Calculated properties

Calculations on a neutral H interstitial in In2GaN3 (P3m1) (36-atom cell) with DFT (LDA) yield a largest shift of a host atom of 0.521 Å. Calculations on Sb_Pb in rocksalt lead telluride (Fm-3m, No. 225) (doped with 25% antimony) with DFT-HSE06 (remark: doubtful) yield a net spin moment of the cell of 0.249 μB and a largest spin moment on one atom of 0.103 μB. In experiments on undoped Ag2S (P21/c), the band gap is 1.1 eV. Calculations on As_S in silver sulphide (Ag2S) (Cmcm, No. 63) (12.5% As doping, -1% biaxial strain in the (001) plane) with DFT-PBE yield a calculated widest gap near the Fermi level of 0.430 eV and a calculated gap between filled and empty levels of 0.000 eV. Calculations on rocksalt cesium chloride(001) surface (film 10.3 angstroms in thickness) with vdW-DF-C09 yield an electron affinity of 0.40 eV. Calculations on Sc2InAl2N5 (R-3m) with DFT-PBEsol yield an elastic constant C13 of 99.31 GPa, an elastic constant C33 of 462.4 GPa, an elastic constant C44 of 118.5 GPa and a Poisson's ratio (Hill average) of 0.248. As measured, WMoS4 (alloy, P63/mmc) has a band gap of 1.4 eV (photoluminescence at ambient conditions). With rev-vdW-DF2, we obtain for WMoS4 (P-6m2, No. 187) a calculated widest gap near the Fermi level of 0.864 eV and a calculated gap between filled and empty levels of 0.864 eV. Calculations on neutral V_N (site 3 of 3) in Hf4Zr2C3N3 (Cm, No. 8) (24-atom cell, chemical potentials of the pure elements) with PET-OMAD-S (machine-learned potential) yield a formation energy of 3.78 eV. With DFT-PBEsol, we obtain for Cs2CdSeSO6 (R3m) a static dielectric constant of 8.4. Calculations on As_Si (next to 2 Co and 2 Ni) in Co3NiSi8 (P-1, No. 2) (substituted fraction x = 1/24) with DFT (LDA) yield a density of states within about 0.4 eV of the Fermi level of 0.259 states/eV per atom. With PET-OMAD-S+D3(BJ) (machine-learned potential), we obtain for a free-standing 2D crystal of tetradymite-type Sb2SeTe2 (2-layer) a cleavage energy of 0.73 J/m2. Calculations on sodium scandium tetrafluoride (NaScF4) (R-3m, No. 166) with DFT-PBE yield a static dielectric constant of 16.5. Calculations on SnC2Si5 (Amm2, No. 38) with GFN1-xTB (tight binding) yield an elastic Debye temperature of 428.7 K. With DFT-r2SCAN, we obtain for Sn3Se2Te(11-20) surface (P-3m1, No. 164) (film 4.4 angstroms in thickness) an electron affinity of 3.61 eV. With WC, we obtain for neutral Sb_Al (site 2 of 2) in GaAl3Sb2As2 (Amm2, No. 38) (32-atom cell, chemical potentials of the pure elements) (remark: doubtful: it includes the strain energy of another functional's geometry) a formation energy of 2.03 eV. Calculations on a free-standing 2D crystal of tantalum nickel sulfide (Ta2NiS5) (Cmcm, No. 63) (thickness 1 layer) with PBE+D3(BJ) yield a mean distance to the nearest neighbour of 2.345 Å, a height between the outermost atoms of 4.170 Å, a lattice constant a of 3.368 Å and a lattice constant b of 14.97 Å. With r2SCAN+rVV10, we obtain for ZrWN2(11-20) surface (P-6m2, No. 187) (film 5.5 angstroms in thickness) a density of states within about 0.2 eV of the Fermi level of 0.200 states/eV per atom. With DFT-PBE, we obtain for Sn substituting for Bi in LaBiO3 (R3c) (1 in 6) (remark: doubtful: it includes the strain energy of another functional's geometry) a substitution energy of 0.33 eV. With DFT-PBE, we obtain for MgGe2O5 (P-1, No. 2) (remark: doubtful) a hole mass (harmonic mean over directions) of 2.969 m_e. With rigid-ion Morse (force field), we obtain for the (100) surface of α-PbO2-type GeO2 (Pbcn) (4.3 Å film) a surface energy of 2.71 J/m2. With DFT-PBEsol, we obtain for neutral H_i in Al4As3Sb (Cm, No. 8) (32-atom supercell, +1.2% in-plane biaxial strain, (10-10)-oriented in the ordered crystal's frame) a largest shift of a host atom of 0.325 Å. Calculations on delta′-LiAl3(111) surface (film 11.6 angstroms in thickness) with DFT-PBEsol yield a mean distance to the nearest neighbour of 2.800 Å, a distance between the film's outermost nuclei of 9.627 Å and a shortest distance between two atoms of 2.774 Å. In experiments on YN (Fm-3m), the smallest direct gap is 1.45 eV (powder, optical absorption edge). With HSE06@PBE, we obtain for rocksalt yttrium nitride (Fm-3m, No. 225) a calculated smallest direct gap of 1.639 eV. With DFT-PBEsol, we obtain for neutral V_Sc (site 3 of 3) in Sc3GaAlN5 (Cm, No. 8) (30 atoms/cell) (remark: doubtful) a net spin moment of the cell of 0.123 μB and a largest spin moment on one atom of 0.024 μB. Calculations on the (010) surface of MnP-type PdGe (Pnma) (3.6 Å film) with DFT (LDA) yield a work function of 4.98 eV.